First-principles data

rhombohedral La2BiFeO6 (R3), neutral interstitial Cu atom (Cu_i), simulation box of 30 atoms by DD-RSH-CAM -> calculated largest gap near E_F 2.968 eV, calculated energy of the lowest unoccupied state relative to the highest occupied state 2.968 eV, net spin magnetic moment per cell 14 μB, maximum spin magnetic moment on a single atom 4.380 μB
monoclinic CsAuSe2S (C2/c) by LDA (remark: doubtful: it includes the strain energy of another functional's geometry) -> E_f -0.42 eV/atom
Ga3AlP2As2 (Cmm2), neutral Ga-on-As antisite, 32-atom cell, from the pure elements by r2SCAN -> formation enthalpy 2.80 eV
tetragonal Mn5ZnGa2 (100) (I4/mmm), 3.8 Å thick film by PBEsol (remark: doubtful) -> net magnetic moment μ 1.22 μ_B/atom
YAg8Al4 (C2/m), Tl substituting for Al, 1 in 8 by PBEsol -> energy of substitution 1.32 eV
monoclinic SrSn2Te3 (C2/m) by PET-OMAD-S (machine-learned potential) -> E_f -0.74 eV/atom
tetragonal Ti4Al5 (110) (I4/mmm), 18.3 Å thick film by EAM (force field) -> surface formation energy 1.30 J/m²
monoclinic potassium tantalum oxide (KTaO3) (C2/m), Hf replacing Ta (Hf_Ta), on 1 of 6 sublattice sites by SOGGA11-X -> calculated energy of the lowest unoccupied state relative to the highest occupied state 4.904 eV, net spin magnetic moment per cell 1 μB, maximum spin magnetic moment on a single atom 0.506 μB
SrEuAg2Cu2Ge4 (C222) by MACE-MPA-0 (machine-learned potential) -> modulus of rigidity (Hill average) 28.71 GPa, modulus of elasticity (Hill average) 75.04 GPa, frequency of the highest optical mode at Γ in the computed cell 214.4 cm-1, energy relative to the composition-weighted average of SrAgCuGe2 and EuAgCuGe2 in their I-4m2 forms 2.574 meV/atom, polycrystalline Poisson's ratio ν (Hill average) 0.307, isotropic aggregate V_P 3.801 km/s
cubic CaAgRhH6 (F-43m), Mn replacing Rh (Mn_Rh), on 1 of 4 sublattice sites by LDA (remark: doubtful: it includes the strain energy of another functional's geometry) -> energy of substitution 2.38 eV
triclinic Sb4In2SeS7Cl2 (P1) by HSE06 (remark: doubtful: it includes the strain energy of another functional's geometry) -> energy relative to the composition-weighted average of Sb2InSe4Cl and Sb2InS4Cl in their C2/m forms 6.641 meV/atom
monoclinic MgAgSe2O6 (C2/m), Sb replacing Se (Sb_Se), on 1 of 6 sublattice sites by AM05 (remark: doubtful: the average over energy may be far from the value at the Fermi level itself, and can even change the other way) -> near-Fermi-level density of states (DOS, window half-width ≈ 0.4 eV) 0.321 states/eV per atom
Mn2FeCo7 (P1) by PBEsol -> E_f 0.10 eV/atom
monoclinic ordered Ag8Si0.5Ge0.5 (C2/m) by AM05 (remark: doubtful: it includes the strain energy of another functional's geometry) -> energy relative to the composition-weighted average of Ag8Ge and Ag8Si in their I4/mmm forms 0.451 meV/atom
Sr4Bi2Sb (I-42d), Sn substituting for Sb, 1 in 4 by PBEsol -> energy of substitution 1.17 eV
zinc telluride (ZnTe), Sn replacing Zn (Sn_Zn), on 1 of 16 sublattice sites by B1WC -> calculated largest gap near E_F 1.405 eV, calculated energy of the lowest unoccupied state relative to the highest occupied state 1.405 eV; vs measured: undoped ZnTe (sphalerite, F-43m): band gap = 2.25 eV (at Γ)
NdAlH6 (R-3m), (11-20) surface, 6.3 Å film by r2SCAN -> maximum spin magnetic moment on a single atom 2.906 μB
tetragonal Cs5AuBr4 (001) (I4/mmm), 18.0 Å thick film by PBEsol -> surface formation energy 0.09 J/m²
hexagonal Ta3W4N7 (P-6m2), C replacing N (C_N) (site 4 of 4), 4.76% C doping by r2SCAN -> a 2.897 Å, c-axis lattice parameter 20.11 Å, avg. dopant–NN distance (6 neighbors) 2.196 Å, ΔV_atom/V_atom 0.116 %
rhombohedral Ba2MgAu (R3m) by PET-OMat-S (machine-learned potential) -> elastic stiffness c44 4.70 GPa, polycrystalline Poisson's ratio ν (Hill average) 0.284, isotropic aggregate V_P 2.031 km/s, speed of sound (shear waves, polycrystal) 1.116 km/s, Θ_D (elastic) 104.4 K
Nb2Ru (I4/mmm), (001) surface, 9.6 Å film by PBEsol -> E_vac − E_F 4.13 eV
8H-ZnS (P63mc), Nb substituting for Zn (site 2 of 4), 1 in 24 by PBEsol (remark: doubtful: the moment doesn't fit the electron count, so bands are partly filled on this k-mesh) -> net spin magnetic moment per cell 1.5 μB, maximum spin magnetic moment on a single atom 0.799 μB
La6CO5 (C2/m), (010) surface, 16.4 Å film by r2SCAN+D3(BJ)-ATM -> calculated band-gap energy 0.00 eV
orthorhombic ordered CdS0.2Te0.8 (Imm2) by HISS -> calculated band-gap energy 1.67 eV
trigonal CaRh2O6 (P-31m), neutral Rh vacancy (V_Rh), 27-atom simulation cell, with respect to the elemental phases by PBEsol (remark: doubtful) -> formation enthalpy 5.98 eV
orthorhombic ordered Mg0.5Zn0.5S (001) (Pnma), 13.7 Å thick film by HSE06 -> electron affinity 3.06 eV
cubic BeZn3Se4 (P-43m), Ga replacing Zn (Ga_Zn), on 1 of 12 sublattice sites by WC -> net spin magnetic moment per cell 0.917 μB, maximum spin magnetic moment on a single atom 0.194 μB
tetragonal lanthanum oxide bromide (LaOBr) (P4/nmm) by MS-PBEl -> calculated direct gap E_g,dir 4.282 eV; vs measured: band gap = 5.35 eV (powder, diffuse reflectance)
LaScPd2 (P4/mmm), (110) surface, 11.9 Å film by HSE06 -> near-Fermi-level density of states (DOS, window half-width ≈ 0.2 eV) 0.639 states/eV per atom
Ba2VPO7 (Cm), neutral H interstitial, 33-atom cell by TASK -> net spin magnetic moment per cell 1 μB, maximum spin magnetic moment on a single atom 1.042 μB
vacancy-ordered double perovskite rubidium hexachloroplatinate(IV), Cs replacing Rb (Cs_Rb), on 1 of 8 sublattice sites by CAM-B3LYP -> calculated largest gap near E_F 6.430 eV, calculated energy of the lowest unoccupied state relative to the highest occupied state 6.430 eV
tetragonal AuGeP2 (110) (I-42d), 5.9 Å thick film by PET-OMat-S (machine-learned potential) -> surface formation energy 0.61 J/m²